Q: What does G0W0+BSE give for LiAs3O8 (C2/m, #12) (-1.5% isotropic strain within the (001) plane)?
A: The lowest direct exciton binding energy is 0.670 eV, the energy of the lowest optically active exciton is 4.183 eV and the n(589 nm) with excitonic effects is 1.809.

Q: What does PBEsol give for Cu4NiSn (C2, #5)?
A: The heat of formation is 0.0 eV atom⁻¹.

Q: What does r2SCAN give for MgCdTe2 (P-4m2, #115)?
A: The electron band mass is 0.15 m_e.

Q: What does AM05 give for Fe3Co2Ni (P-3m1)?
A: The calculated bandgap energy is 0.0 eV.

Q: What does PET-OMat-S (machine-learned potential) give for SrB6 (strontium boride) (Pm-3m, #221)?
A: The heat of formation is -0.4 eV atom⁻¹.
Experiment gives it a formation enthalpy of -50.4 kcal/mol (298 K).

Q: What does r2SCAN give for RbSc5Te4Se4 (Cm, #8) (+1.2% isotropic strain within the (001) plane)?
A: The E(ε) − E(0) is 1.827 meV atom⁻¹ and the avg. in-plane stress (+ = tension) is 0.890 GPa.

Q: What does HSE06 give for RbBaCl3 (R-3, #148)?
A: The heat of formation is -2.4 eV atom⁻¹.

Task: estimate the PBEsol result for MnIrNiAl (Pmmm, #47).
Answer: lattice parameter along the a axis 3.204 angstrom, cell length b 3.954 angstrom, lattice parameter c 4.023 angstrom, ρ_calc 10.84 g/cm3 and mean NN distance 2.544 angstrom

Task: estimate the GW (G0W0 from r2SCAN) result for GaAl3P4 (Pmm2, #25) (+0.75% isotropic strain within the (100) plane).
Answer: calculated bandgap energy 2.4 eV

Q: What does PBEsol give for post-aragonite SrCO3 (Pmmn) (remark: doubtful)?
A: The harmonic mean of the directional hole effective masses is 1.612 m_e.

Task: estimate the PBEsol result for Rb2K2AgAuP2 (Pm) (+1.5% biaxial strain in the (010) plane).
Answer: calculated bandgap energy 1.0 eV

Task: estimate the PBEsol result for LuCu2Al3 (P6/mmm, #191) (remark: without LO-TO splitting).
Answer: top zone-centre optical mode 497 cm^-1

Q: What does LDA give for InGa2Al3N6 (P3m1, #156) (-0.75% isotropic strain within the (0001) plane)?
A: The calculated Eg (direct) is 1.177 eV.

Task: estimate the HISS result for MgAg2Cd (P4/mmm, #123).
Answer: density of states within about 0.2 eV of the Fermi energy 0.254 states/eV per atom

Q: What does TASK give for Ga5H9 (I4mm) (at 1 GPa)?
A: The 50th-percentile optical transition energy is 6.615 eV.

Task: estimate the r2SCAN result for SnPt3Te8 (P2/m, #10) (-3% isotropic strain within the (010) plane).
Answer: calculated bandgap energy 0.0 eV

Q: What does HSE06 give for Cs2RbScF6 (Fm-3m, #225)?
A: The lattice parameter along the a axis is 9.451 angstrom, the ρ_calc is 4.015 g/cm3 and the mean NN distance is 2.357 angstrom.

Q: What does rev-vdW-DF2 give for Ta2SnS6 (P1, #1) (P1 atomic arrangement) (remark: doubtful: it includes the strain energy of another functional's geometry)?
A: The heat of formation is -0.9 eV atom⁻¹.

Task: estimate the r2SCAN result for La2NP (P4/nmm, #129).
Answer: heat of formation -1.6 eV atom⁻¹

Q: What does PBEsol give for InGa2Sb3As6 (P3m1)?
A: The heat of formation is 0.0 eV atom⁻¹.

Task: estimate the MACE-MPA-0 (machine-learned potential) result for Pb2Cd2SnSe5 (P1, #1).
Answer: relative energy E_rel (reference: C2/m ordering) -4.933 meV atom⁻¹

Task: estimate the HSE06 result for Sr2HfNiO6 (P4/mmm, #123) (-2.25% isotropic strain within the (110) plane).
Answer: calculated bandgap energy 0.0 eV

Task: estimate the PBEsol result for LiTaO3 (R-3c).
Answer: calculated bandgap energy 3.3 eV
As measured, LiTaO3 (R3c) has a band gap of 4.64 eV (optical absorption edge).

Task: estimate the rSCAN result for Ba2SnGeO6 (P4/mmm, #123) (+1.2% isotropic strain within the (001) plane).
Answer: E(ε) − E(0) 3.422 meV atom⁻¹ and avg. in-plane stress (+ = tension) 3.715 GPa